DFT results

Task: estimate the hybrid DFT (HSE06) result for PdSiTe (F-43m).
Answer: heat of formation -0.10 eV per atom

Q: What does hybrid DFT (HSE06) give for Ba5In (P4/mmm, tetragonal) ((100) biaxial strain, ε∥ = +2.4%, ε⊥ = 0)?
A: The electronic DOS in a window of about ±0.2 eV centered on the Fermi energy is 1.185 states/eV per atom, the E(ε) − E(0) is 5.411 meV per atom and the average in-plane normal stress (+ tensile, − compressive) is 0.603 GPa.

Task: estimate the hybrid DFT (HSE06) result for FeCuN (P4/nmm, tetragonal) (4 GPa).
Answer: volume 10.6 A^3/atom

Q: What does WC give for Cs3Ga3Sb2AsH3 (R3, rhombohedral)?
A: The average electron effective mass is 0.06 m_e.

Q: What does PET-OMat-S (machine-learned potential) give for MgTl2SiTe4 (I-42m, tetragonal) (-3% [100] uniaxial strain)?
A: The E(ε) − E(0) is 2.134 meV per atom and the σ_uniaxial (tensile > 0) is -0.710 GPa.

Task: estimate the hybrid DFT (HSE06) result for Al6P3As2Sb (P3m1) (remark: doubtful: it includes the strain energy of another functional's geometry).
Answer: heat of formation -0.58 eV per atom

Task: estimate the hybrid DFT (HSE06) result for In2CdF4 (I4/mmm, tetragonal).
Answer: computed VBM–CBM gap 1.83 eV

Q: What does HISS give for Ti6CoCuRh4 (I4/mmm, tetragonal)?
A: The electronic DOS in a window of about ±0.4 eV centered on the Fermi energy is 0.329 states/eV per atom, the spin polarisation in the vicinity of the Fermi level is 40.50 % and the maximum spin magnetic moment on a single atom is 1.899 Bohr magnetons.

Task: estimate the hybrid DFT (HSE06) result for Hf6N2O (P-31m, trigonal) (7.5 GPa).
Answer: electronic DOS in a window of about ±0.2 eV centered on the Fermi energy 0.494 states/eV per atom

Q: What does r2SCAN+SOC give for In2GaTe2Se (P-3m1, trigonal) (+3% (11-20) biaxial strain)?
A: The E(ε) − E(0) is 11.04 meV per atom and the average in-plane normal stress (+ tensile, − compressive) is 2.225 GPa.

Q: What does PET-MAD-S 1.6 (machine-learned potential) give for BiSbO4 (I41/a)?
A: The volume is 13.6 A^3/atom.
In the lab, BiSbO4 (C2/c) shows a volume of 12.86 Å³/atom (293 K, diffraction).

Task: estimate the PET-OMat-S (machine-learned potential) result for YFe2P2 (I4/mmm, tetragonal).
Answer: Voigt–Reuss–Hill shear modulus 108.1 GPa, Young's modulus (Voigt–Reuss–Hill average) 259.8 GPa, C11 318.3 GPa, C12 109.5 GPa, C13 75.20 GPa and C33 195.8 GPa

Q: What does r2SCANh give for Ga3AlSb4 (P-43m, cubic)?
A: The computed Eg (direct) is 1.078 eV.

Q: What does hybrid DFT (HSE06) give for Hf3NbC2N2 (Cmmm, orthorhombic) (remark: doubtful: it includes the strain energy of another functional's geometry)?
A: The heat of formation is -1.31 eV per atom.

Task: estimate the DFT (PBEsol) result for SrBi2O6 (P-31m, trigonal) (remark: without LO-TO splitting).
Answer: highest phonon wavenumber at q = 0 (without LO–TO splitting) 560 cm-1

Task: estimate the MACE-MPA-0+D3(BJ) (machine-learned potential) result for K2Ca2SbAs (P4mm).
Answer: incompressibility 27 GPa

Q: What does HSE06+BSE give for ScSeO3Cl (P21/m)?
A: The binding energy of the lowest Q = 0 exciton is 1.189 eV, the energy of the lowest optically active exciton is 4.599 eV and the refractive index at λ = 589 nm from the Bethe–Salpeter equation is 2.043.

Q: What does DFT (r2SCAN) give for BaInO3 (Pm-3m, cubic)?
A: The volume is 15.0 A^3/atom.

Task: estimate the r2SCAN+SOC result for Pb3SnS4 (P4/mmm, tetragonal).
Answer: heat of formation -0.52 eV per atom

Task: estimate the DFT (PBEsol) result for yellow-phase RbPbI3.
Answer: volume 41.9 A^3/atom

Q: What does MACE-MPA-0 (machine-learned potential) give for ZrPtAg (I4mm, tetragonal)?
A: The heat of formation is -0.64 eV per atom.

Q: What does optB88-vdW give for ZrTe (P4/nmm)?
A: The volume is 26.5 A^3/atom.
Experimentally, ZrTe (P-6m2) has a volume of 23.68 Å³/atom (diffraction).

Task: estimate the DFT (r2SCAN) result for Ti6ZnGa (Pm-3, cubic).
Answer: lattice parameter a 5.043 angstrom, theoretical density 5.467 g cm⁻³ and mean nearest-neighbor separation 2.587 angstrom

Q: What does DFT (LDA) give for VNbC2 (I41/amd, tetragonal)?
A: The electronic DOS in a window of about ±0.2 eV centered on the Fermi energy is 0.526 states/eV per atom.